Simulation summary

We ran r2SCAN meta-GGA on tetragonal Pt₂IrGa intermetallic in P4/nmm and found that its volume is 14.7 Å³ per atom. We ran r2SCAN meta-GGA on tetragonal Sr₂ScSn₂ intermetallic in P4/mbm and found that its volume is 32.3 Å³ per atom. We ran r2SCAN meta-GGA on tetragonal calcium nickel silicide (CaNi₂Si₂) in I4/mmm and found that its volume is 15.1 Å³ per atom. When cubic NbICl in F4̄3m is calculated with HSE06+D3, the volume is 23.4 Å³ per atom. We ran DFT (PBE) on Ni3TiS5 in P3m1 and found that its volume is 17.6 Å³ per atom. We ran r²SCAN+rVV10 on rhombohedral calcium tin selenide (Ca₃Sn₄Se₇) in R3 and found that its volume is 26.7 Å³ per atom. We ran r2SCAN meta-GGA on hexagonal SrLaAl₆ intermetallic in P6̄m2 and found that its volume is 23.1 Å³ per atom. When hexagonal La₂O₂S is calculated with r2SCAN meta-GGA, the volume is 19.9 Å³ per atom. Measurements on it find a volume of 19.70 Å³/atom (diffraction).